* B4BiAsSb2 (#38), +1.6% (001) biaxial strain, out-of-plane dimension fixed: evGW0@r2SCAN E_onset (α = 10 μm⁻¹) 2.913 eV, reflectivity at 589 nm 32.45 %, index of refraction n for 589 nm light 3.646, extinction coefficient κ (λ = 589 nm) 0.076, index of refraction n for 193 nm light 2.142, extinction coefficient κ (λ = 193 nm) 3.171
* tetragonal BiOBr (P4/nmm), -3% biaxial strain in the (001) plane: mTASK E_onset (α = 10 μm⁻¹) 5.077 eV, reflectivity at 589 nm 14.88 %, index of refraction n for 589 nm light 2.256, extinction coefficient κ (λ = 589 nm) 0.000, index of refraction n for 193 nm light 3.003, extinction coefficient κ (λ = 193 nm) 1.598; vs experiment: BiOBr (layered BiOBr, P4/nmm): refractive index = 2.2 (nanostructure, at 1550 nm, in the basal plane, spectral ellipsometry)
* BeNa2GeS4 (I-4): r2SCAN meta-GGA E_onset (α = 10 μm⁻¹) 3.844 eV, reflectivity at 589 nm 15.82 %, index of refraction n for 589 nm light 2.321, extinction coefficient κ (λ = 589 nm) 0.000, index of refraction n for 193 nm light 2.299, extinction coefficient κ (λ = 193 nm) 1.254
* Bi3SbSe2Te4 (#6): BEEF-vdW E_onset (α = 10 μm⁻¹) 1.267 eV, reflectivity at 589 nm 63.67 %, index of refraction n for 589 nm light 5.838, index of refraction n for 193 nm light 1.299, extinction coefficient κ (λ = 193 nm) 0.861
* trirutile VTa2O6, +3% (001) biaxial strain, out-of-plane dimension fixed: r2SCAN meta-GGA (remark: not the ground state) E_onset (α = 10 μm⁻¹) 1.456 eV, reflectivity at 589 nm 17.37 %, index of refraction n for 589 nm light 2.096, extinction coefficient κ (λ = 589 nm) 0.749, index of refraction n for 193 nm light 2.167, extinction coefficient κ (λ = 193 nm) 1.339
* ordered Cd0.625Hg0.375S (#156), P3m1 ordering, 25% unlike pairs: TPSSh E_onset (α = 10 μm⁻¹) 2.757 eV, reflectivity at 589 nm 19.40 %, index of refraction n for 589 nm light 2.523, extinction coefficient κ (λ = 589 nm) 0.332, index of refraction n for 193 nm light 2.253, extinction coefficient κ (λ = 193 nm) 1.108
* AgLi2F3 (#164), under 4.5 GPa: DFT-LDA E_onset (α = 10 μm⁻¹) 3.742 eV, reflectivity at 589 nm 9.880 %, index of refraction n for 589 nm light 1.917, extinction coefficient κ (λ = 589 nm) 0.000, index of refraction n for 193 nm light 1.339, extinction coefficient κ (λ = 193 nm) 0.590
* chalcopyrite cadmium tin diarsenide, (110) biaxial strain, ε = +0.75%: mTASK E_onset (α = 10 μm⁻¹) 1.807 eV, reflectivity at 589 nm 36.05 %, index of refraction n for 589 nm light 3.776, extinction coefficient κ (λ = 589 nm) 0.899, index of refraction n for 193 nm light 1.702, extinction coefficient κ (λ = 193 nm) 2.243; vs experiment: unstrained CdSnAs2 (I-42d): refractive index = 3.7 (experimental value quoted from a compilation)